Computed values

* GaNbO4 [C2/m]: r2SCAN meta-GGA mean atomic volume 12.4 A^3/atom; vs experiment: GaNbO4 (C2): volume 12.59 Å³/atom (diffraction)
* B2KO6Ta [R-3]: DD-r2SCANH computed energy gap 6.89 eV
* Ga3InPSb3 [P3m1], -3% strain along [1-100], no Poisson relaxation: r2SCAN+rVV10 near-Fermi-level density of states (DOS, window half-width ≈ 0.2 eV) 0.073 states/eV per atom, E_strain 7.909 meV/atom, axial stress under uniaxial loading (tensile positive) -3.073 GPa
* NbO7Sc2Si [Cm], in the Sc2NbVO7 lattice: PET-OMat-S (machine-learned potential) softest optical mode frequency at q = 0 (negative if unstable) 89.38 1/cm
* As6Hf4PbSn [I-42m], +1.6% biaxial (100) strain at constant perpendicular cell length: SevenNet-l3i5 (machine-learned potential) (remark: without LO-TO splitting) ω_max(Γ) 215 1/cm
* Ti4ZrV3C4 [R3m]: r2SCAN+SOC mean atomic volume 12.8 A^3/atom
* CHf2N [P4/nmm]: DFT (PBEsol) phonon-limited in-plane resistivity ρ_ab at 300 K 9.274 μΩ·cm, ρ_ph(300 K) along c 27.28 μΩ·cm, λ 0.346, 300 K electron mean free path 12.82 nm
* Si4SeS5O2 [P1]: r2SCAN meta-GGA ρ_calc 2.514 g cm⁻³, average nearest-neighbor distance ⟨d_NN⟩ 1.893 Å, lattice parameter a 5.740 Å, b 5.793 Å, c 9.167 Å, average distance d_avg from S to the 2 nearest atoms 2.132 Å
* CdPb5S5Se [P3m1], +2% uniaxial deformation along [0001]: HSE06 hybrid DFT mean atomic volume 26.1 A^3/atom
* vacancy-ordered double perovskite Cl6Cs2Te: r2SCAN meta-GGA formation energy from the elements -1.52 eV per atom
* CGa4O4 [Cmc21]: vdW-DF2 effective mass of electrons 0.23 m_e
* Ca2GeO8SiSr2 [C2]: HSE06 hybrid DFT mean atomic volume 14.5 A^3/atom